First-principles data

rock-salt strontium monoselenide, [001], [110] shear strain component = +2.25% by GGA-PBEsol -> longitudinal wave velocity of the polycrystalline aggregate 4.260 km s⁻¹, shear sound speed (polycrystalline) 2.506 km s⁻¹, Debye temperature derived from elastic moduli 266.9 K
HfTi<sub>3</sub>H<sub>8</sub> in I4/mmm by GGA-PBEsol -> E<sub>f</sub> -0.60 eV atom⁻¹
Ti<sub>3</sub>HfCN<sub>3</sub> in P4mm by GGA-PBEsol -> density of states within about 0.2 eV of the Fermi energy 0.347 states/eV per atom, Hill-averaged shear modulus G<sub>H</sub> 190.5 GPa, isotropic Young's modulus in the Voigt–Reuss–Hill (VRH) scheme 464.3 GPa, C<sub>11</sub> 530.0 GPa, C<sub>12</sub> 188.7 GPa, C<sub>13</sub> 116.6 GPa
TaWMoIr in F-43m by vdW-DF-cx -> E<sub>f</sub> -0.09 eV atom⁻¹
rock-salt barium monotelluride, +1.5% uniaxial deformation along [001] by GW (G0W0 from PBE) -> calculated electronic band gap 2.49 eV
LaAuGe in P6<sub>3</sub>mc, -0.8% uniaxial deformation along [0001] by GGA-PBEsol -> E<sub>strain</sub> 0.234 meV/atom, applied uniaxial stress (σ > 0 for tension) -0.473 GPa
IrPtAl<sub>2</sub> in P4/mmm by PET-OMat-S (machine-learned potential) -> Hill-averaged shear modulus G<sub>H</sub> 74.76 GPa, isotropic Young's modulus in the Voigt–Reuss–Hill (VRH) scheme 199.4 GPa, C<sub>11</sub> 316.6 GPa, C<sub>12</sub> 131.6 GPa, C<sub>13</sub> 167.6 GPa, C<sub>33</sub> 240.7 GPa
rock-salt scandium monosulphide in Fm-3m, under 2 GPa pressure by PW91 -> density of states within about 0.2 eV of the Fermi energy 0.528 states/eV per atom, mean carrier speed at the Fermi energy 7.269 10⁵ m/s, direction-averaged Drude plasma frequency 6.615 eV, orientationally averaged ρλ figure of merit 8.625 10⁻¹⁶ Ω m²
AlB2N2P in P3m1 by PET-OMat-S (machine-learned potential) -> lowest optical phonon frequency at Γ (imaginary shown as negative) 130.8 cm-1
cubic ruthenium diselenide, under 6 GPa pressure by PET-OMAD-S (machine-learned potential) -> bulk modulus B<sub>0</sub> 175 GPa
rock-salt rubidium hydride in Fm-3m by GGA-PBEsol -> V/N 26.0 Å³ per atom; vs experiment: volume = 27.35 Å³/atom (298 K, diffraction)
Ca<sub>3</sub>Pb in Pm-3m by GGA-PBE (remark: doubtful: the cell and its end members may not have kept one structure) -> enthalpy of mixing ΔH<sub>mix</sub> with respect to pure Fm-3m calcium and Fm-3m lead -388.1 meV/atom
delafossite silver indium oxide by GGA-PBEsol -> Hill-averaged shear modulus G<sub>H</sub> 31.60 GPa, isotropic Young's modulus in the Voigt–Reuss–Hill (VRH) scheme 87.43 GPa, C<sub>11</sub> 172.7 GPa, C<sub>12</sub> 73.89 GPa, C<sub>13</sub> 90.43 GPa
TiSiC<sub>2</sub> in P-4m2, lattice fixed to that of GeSiC<sub>2</sub> by AM05 -> direction-averaged hole mass m<sub>h</sub> (harmonic mean) 1.154 m_e
TaAl in Pm-3m by r²SCAN (remark: doubtful) -> mean carrier speed at the Fermi energy 4.429 10⁵ m/s
NaLi<sub>2</sub>Y<sub>3</sub>S<sub>6</sub> in C2/m by PET-OMAD-S (machine-learned potential) -> Hill-averaged shear modulus G<sub>H</sub> 29.00 GPa, isotropic Young's modulus in the Voigt–Reuss–Hill (VRH) scheme 71.70 GPa, highest Γ-point phonon frequency of the simulation cell 286.3 cm-1, energy of mixing ΔE<sub>mix</sub> (reference states: NaYS<sub>2</sub> and LiYS<sub>2</sub>, both in space group R-3m) 10.07 meV/atom, ν<sub>VRH</sub> 0.236, longitudinal wave velocity of the polycrystalline aggregate 5.008 km s⁻¹